Computed values

V2Se5 [No. 11] / HSE06+D3(BJ) / atomic volume: 21.6 Å3/atom
TiCu2Ga [No. 216] / HISS / atomic volume: 13.5 Å3/atom
Na2ThP2 [No. 164], +4.5% strain applied along the [0001] axis / GGA-PBEsol / atomic volume: 24.7 Å3/atom
SrZrAu2 [No. 123] / PET-OMat-S (machine-learned potential) / atomic volume: 23.9 Å3/atom
AlVO4 [No. 216], P = 4.5 GPa / SCAN+rVV10 / atomic volume: 20.1 Å3/atom
Cu2MnSiS3Te [No. 8] / GGA-PBEsol (remark: not the ground state) / atomic volume: 19.6 Å3/atom
LiZnPO4 [No. 82] / AM05 / atomic volume: 12.0 Å3/atom [experiment: LiZnPO4 (Cc): volume = 12.02 Å³/atom (diffraction)]
Y2NiZnSi2 [No. 25] / GGA-PBEsol / atomic volume: 18.4 Å3/atom